Computed values

CHGNet 0.3.0 (machine-learned potential) gives MnNi<sub>2</sub>O<sub>3</sub> (P-3m1) (remark: without LO-TO splitting) an ω<sub>max</sub>(Γ) of 382 cm-1.

LDA gives cupric chloride (Fm-3m) a D(E) averaged from about 0.2 eV below to about 0.2 eV above E<sub>F</sub> of 1.488 states/eV per atom and a ⟨v<sub>F</sub>⟩ of 1.831 10⁵ m/s.

PBE gives ordered Ge<sub>0.75</sub>Si<sub>0.25</sub> (C2/m) (ε_[001] = +3%, uniaxial) an energy relative to the unstrained structure of 7.607 meV atom⁻¹ and a uniaxial stress (+ tensile, − compressive) of 3.490 GPa.

r2SCAN0 gives Ba<sub>2</sub>ZrSnO<sub>6</sub> (P4/mmm) a calculated bandgap of 5.87 eV. Experiment gives BaZr0.5Sn0.5O3 (alloy, Pm-3m) a band gap of 4.2 eV (UV-vis diffuse reflectance at room temperature).

PET-OMat-S (machine-learned potential) predicts that zinc-blende silicon carbide has a Vickers hardness predicted by an empirical model of 28.00 GPa, a longitudinal sound velocity v<sub>l</sub> (polycrystalline) of 12.00 km/s, a transverse acoustic velocity v<sub>T</sub> in polycrystalline form of 7.639 km/s and a Debye temperature from elastic constants of 1143 K. As measured, it has a Vickers hardness of 2500 kgf/mm² (β, pressureless-sintered dense commercial ceramic), a longitudinal speed of sound of 11.2 km/s (cubic) and a Debye temperature of 1200 K (3C, quoted as acoustic-phonon Debye temperature, approximate). As measured, SiC (phase not stated) has a transverse speed of sound of 7.3 km/s.

LDA gives ordered Zr<sub>0.2</sub>Ti<sub>0.8</sub>N (C2/m) (ε_[010] = -2%, uniaxial) a D(E) averaged from about 0.2 eV below to about 0.2 eV above E<sub>F</sub> of 0.391 states/eV per atom.

EAM (force field) gives face-centered cubic ruthenium metal an incompressibility of 326 GPa. In the lab, Ru (P63/mmc) shows a bulk modulus of 316 GPa.

PBEsol predicts that GaInO<sub>3</sub> (C2/m) (2 GPa) has a maximum first-shell In–neighbour separation r<sub>max</sub> of 2.366 Å and a volumetric change of -1.310 %.

PBE predicts that ordered Al<sub>3</sub>Si<sub>0.5</sub>Ge<sub>0.5</sub> (P-6m2) (+3% strain along the [1-100] axis, no transverse cell relaxation) has a ⟨d<sub>NN</sub>⟩ of 2.832 Å, a minimum first-shell distance around Ge of 2.844 Å and a maximum first-shell Ge–neighbour separation r<sub>max</sub> of 2.940 Å.

PBE gives Cu<sub>3</sub>Zn<sub>2</sub> (R-3m) a V/N of 13.0 A^3/atom.

PBEsol gives Ag<sub>2</sub>Cu<sub>2</sub>Al (R3m) (+1.6% isotropic strain within the (0001) plane) a V/N of 14.7 A^3/atom.

PBE predicts that CoMnNi (P3m1) (keeping the CoPtNi lattice) has a magnetization M of 1.86 Bohr magnetons per atom.

PBE predicts that ZrSiC<sub>2</sub> (R3m) has a V/N of 13.5 A^3/atom.

PBE+U gives CoBi<sub>2</sub>MnO<sub>6</sub> (C2/c) an a-axis length of 9.628 Å, a length of lattice vector b of 5.500 Å, a unit-cell parameter c of 9.744 Å and an interaxial angle β in the conventional cell of 108.1 deg.

PBEsol predicts that a freestanding sheet of Sb<sub>2</sub>SeTe<sub>2</sub> (biaxial strain ε<sub>∥</sub> = +1.5%) has a ⟨d<sub>NN</sub>⟩ of 2.949 Å, a thickness d from the bottommost to the topmost atom of 7.114 Å, a minimum first-shell distance around Se of 2.818 Å and a maximum first-shell Se–neighbour separation r<sub>max</sub> of 2.818 Å.

MACE-MPA-0 (machine-learned potential) gives anatase-type stannic oxide (I4<sub>1</sub>/amd) a frequency of the lowest Γ-point optical mode (negative values denote imaginary frequencies) of 124.6 cm-1.

r2SCAN+D3(BJ) predicts that SrPbF<sub>4</sub> (P4/nmm) (keeping the BaPbF<sub>4</sub> lattice) has a ⟨d<sub>NN</sub>⟩ of 2.341 Å and a ⟨d<sub>NN</sub>⟩ (Sr site, 4-fold coordination) of 2.507 Å.

PBEsol gives LuCuNBr (P3m1) a frequency of the lowest Γ-point optical mode (negative values denote imaginary frequencies) of -44.34 cm-1 and a mean electronic dielectric constant ε<sub>∞</sub> of 7.107.

PBE predicts that ditungsten nitride (P-31m) (+1% isotropic strain within the (0001) plane) has a D(E) averaged from about 0.2 eV below to about 0.2 eV above E<sub>F</sub> of 0.477 states/eV per atom, an energy relative to the unstrained structure of 2.109 meV atom⁻¹ and an average of the two in-plane principal stresses (tension taken as positive) of 2.986 GPa.

PBEsol predicts that KRbFBr (Pmmm) (3 GPa) has an a-axis length of 3.670 Å, a length of lattice vector b of 4.828 Å, a unit-cell parameter c of 5.354 Å, a mass density of 3.912 g cm⁻³, a ⟨d<sub>NN</sub>⟩ of 3.032 Å and a minimum first-shell distance around K of 3.032 Å.

PET-MAD-S 1.6 (machine-learned potential) gives ordered HgS<sub>0.25</sub>Se<sub>0.75</sub> (P3m1) an incompressibility of 48 GPa.

HSE06 gives 1T-hafnium diselenide (P-3m1) (4 GPa) (remark: doubtful: the step to a band edge, which was taken from another method's bands, may not hold here) a calculated bandgap of 0.49 eV. Measurements on HfSe2 (P-3m1) at ambient pressure find a band gap of 1.13 eV.

PBE predicts that ordered Mg<sub>0.25</sub>Cd<sub>0.75</sub>F<sub>2</sub> (Immm) has a formation energy from the elements of -2.50 eV/atom.

PBEsol predicts that Li2NbBiO6 (R3) (-2% biaxial strain in the (0001) plane) has an energy relative to the unstrained structure of 7.823 meV atom⁻¹ and an average of the two in-plane principal stresses (tension taken as positive) of -4.997 GPa.

MACE-MPA-0 (machine-learned potential) predicts that WTiO<sub>4</sub> (I-4m2) (20 GPa) has a V/N of 11.0 A^3/atom.

r2SCAN predicts that NaCo2SbO4 (P4/nmm) has a magnetization M of 0.00 Bohr magnetons per atom.

LDA predicts that ordered W<sub>0.5</sub>Mo<sub>0.5</sub>Se<sub>2</sub> (P-6m2) has a V/N of 19.4 A^3/atom.

PBEsol gives ordered Ta<sub>0.5</sub>Nb<sub>1.5</sub>VC<sub>3</sub> (C2/m) a minimum first-shell distance around Nb of 2.174 Å and a maximum first-shell Nb–neighbour separation r<sub>max</sub> of 2.262 Å.

HSE06@PBE gives Na4B2O5 (C2/c) a calculated direct band gap of 5.412 eV.

PBE gives NiCu2Al3 (P-3m1) a formation energy from the elements of -0.36 eV/atom.

PBEsol predicts that Pb<sub>2</sub>RuNbO<sub>6</sub> (I4/m) has a magnetization M of 0.10 Bohr magnetons per atom.

MACE-MPA-0+D3(BJ) (machine-learned potential) gives La<sub>2</sub>LuAlO<sub>6</sub> (C2/m) a V/N of 12.6 A^3/atom.